DFT results

r2SCAN+rVV10 gives BeRe2O8 (beryllium perrhenate) in P-3m1 a cell volume per atom of 13.6 Å³/atom.

r2SCAN+rVV10 gives Ge (germanium) a cell volume per atom of 22.6 Å³/atom. In the lab, Ge (Fd-3m) shows a volume of 22.63 Å³/atom (diffraction).

r2SCAN meta-GGA predicts that K4V2O7 (tetrapotassium divanadate) in P-1 has a mass per unit volume of 2.72 g/cc and an atomisation energy per atom of 4.98 eV atom⁻¹.

r2SCAN meta-GGA predicts that LiRuO3 in R32 has a mass per unit volume of 5.06 g/cc and an atomisation energy per atom of 4.72 eV atom⁻¹.

r2SCAN+rVV10 gives LiZnPS4 (lithium zinc thiophosphate) in I-4 a magnetization M of 0.00 μB/atom.

r2SCAN+U predicts that FeThI4Cl2 in C2/m has a cell volume per atom of 43.2 Å³/atom.

DFT (PBE) gives CrSO4·H2O in C2/c a mass per unit volume of 2.70 g/cc and an atomisation energy per atom of 4.28 eV atom⁻¹.

rev-vdW-DF2 predicts that NbI2Cl2 in Immm has a formation energy from the elements of -1.00 eV atom⁻¹.

DFT (PBE) gives CuCrS2 (copper chromium disulfide) in R3m a mass per unit volume of 4.59 g/cc, an energy relative to competing phases of 35 meV per atom and an atomisation energy per atom of 3.97 eV atom⁻¹.

HSE06 hybrid DFT gives Ba2NiTcO6 in Fm-3m a site magnetic moment (max.) of 1.75 Bohr magnetons, a spontaneous magnetization of 0.00 T and an energy advantage of parallel spin alignment over the best alternative arrangement of -16 meV per magnetic atom.

a learned potential, which relaxed it where DFT didn't predicts that Ba3CrTe5 in P6_3/mcm has a volume after relaxation with a machine-learning potential only of 32.48 Å³/atom, a ΔE_f (MLIP-only relaxation) of -1.442 eV atom⁻¹ and a ML-predicted energy above hull at the ML-relaxed geometry of 53 meV per atom.

DFT (PBE) predicts that NaGd2F7 in C2/m has a magnetization M of 0.00 μB/atom.

DFT (PBE) gives carrollite (copper cobalt sulfide) a cell volume per atom of 15.2 Å³/atom. In experiments on CuCo2S4 (Fd-3m), the volume is 15.14 Å³/atom (diffraction).

DFT (PBE) predicts that Li2CuO2(O2) in C2/m has a formation energy from the elements of -1.02 eV atom⁻¹.

rev-vdW-DF2 predicts that TlCdO2Cl in R-3m has a magnetization M of 0.00 μB/atom.

DD-RSH-CAM gives NO2 in R3m a theoretical difference between the lowest direct and fundamental band gaps (E_dir − E_g) in DD-RSH-CAM of 0.39 eV.